Calculated properties

Zr2NbIn in P4/mmm by HSE12s+SOC → density of states within about 0.2 eV of the Fermi level 0.827 states/eV per atom, mean Fermi velocity 4.024 10⁵ m/s
CsCaI3 in R-3c, neutral I vacancy, 30-atom cell by r2SCAN+rVV10 → net spin moment of the cell 1 μB, largest spin moment on one atom 0.087 μB
Ti5Se4 in #87, Ru-on-Ti substitution (7-fold site), 1-in-15 replacement by HSEsol → density of states within about 0.4 eV of the Fermi level 0.463 states/eV per atom
Pt2ScY in #225 by PET-OMat-S (machine-learned potential) → bulk modulus 120 GPa
rutile vanadium(IV) oxide in #136, (1 1 0) slab, 12.8 Å thick by DFT (PBEsol) → density of states within about 0.2 eV of the Fermi level 0.371 states/eV per atom, spin polarisation near the Fermi level 86.76 %, largest spin moment on one atom 1.006 μB
Mo2ZrHfO10 in #2 by r2SCAN+D3(BJ) (remark: doubtful) → hole mass (harmonic mean over directions) 0.630 m_e
ZrHf2S2Se4 in #12, two-dimensional structure, layer count 2 by HSE06+D3 → mean distance to the nearest neighbour 2.607 Å, height between the outermost atoms 9.480 Å, mean spacing of the layers 6.306 Å
CdAlPd6 in #123 by RPA@r2SCAN (remark: doubtful: the cell and its end members may not have kept one structure) → energy of mixing from Pd3Cd and Pd3Al in the Pm-3m structure 6.609 meV/atom
Y4AsSe3 in Pm-3m, neutral Y interstitial, 32-atom cell, from the pure elements by r2SCAN meta-GGA → defect formation energy 6.1 eV
RuCo2Al3 in P4/mmm, neutral Ru vacancy, 24-atom cell by MGGAC → density of states within about 0.4 eV of the Fermi level 0.329 states/eV per atom
ordered Hf0.5Zr1.5Se3 in #146 by DFT (PBEsol) → volume 23 Å³ per atom
Mo4W4Nb3 in #12, (1 0 0) slab, 14.3 Å thick by HSE06 hybrid DFT → density of states within about 0.2 eV of the Fermi level 0.437 states/eV per atom
Hf3Se4 in C2/m by PET-OMat-S (machine-learned potential) → lowest optical phonon at the zone centre (negative if imaginary) 73.40 cm⁻¹
BaSrCa2Te8 in P422 by SCAN0 (remark: doubtful: it includes the strain energy of another functional's geometry) → energy of mixing from BaCaTe4 and SrCaTe4 in the P4/nbm structure 2.923 meV/atom
PdBaSb2 in #63 by MACE-MPA-0 (machine-learned potential) → volume 29 Å³ per atom
Sc4Ag2ZnGa in R-3m, Ta substituting for Sc (next to 4 Ag, 3 Ga and 1 Zn), 1 in 16 by r2SCAN meta-GGA → density of states within about 0.4 eV of the Fermi level 0.771 states/eV per atom
InPdPtY, film, in (110) orientation,, thickness ≈ 12 Å, Ga substituted for the outermost In by DFT (PBEsol) → mean distance to the nearest neighbour 2.745 Å, height between the outermost atoms 9.710 Å, distance from a replaced site to the nearest atom of the rest of the film 2.631 Å
1T-vanadium(IV) sulfide, Sn-on-vanadium substitution, 1-in-9 replacement by r2SCAN+D3(BJ) (remark: doubtful: it includes the strain energy of another functional's geometry) → substitution energy 2.7 eV
Cr2Se2ClI in #25, Br-on-I substitution, 1-in-4 replacement by r2SCAN+rVV10 → net spin moment of the cell 24 μB, largest spin moment on one atom 3.016 μB
Ag2GeS3 in #8 by r2SCAN meta-GGA → volume 22 Å³ per atom [observed: Ag2GeS3 (Cmc21): volume 22.06 Å³/atom (diffraction)]
Sr4TeSeH4 in P2/m by DD-RSH-CAM → theoretical band gap 3.1 eV
SnPb4S4Se in #12 by HISS → theoretical widest gap near the Fermi level 0.715 eV, theoretical gap between filled and empty levels 0.715 eV
InCdRbI5Br in #1 by HSE06 hybrid DFT (remark: doubtful) → hole mass (harmonic mean over directions) 1.434 m_e
HfZrS2Se2 in Pm, sheet, 2 layers by DFT (PBEsol) → electron affinity 5.2 eV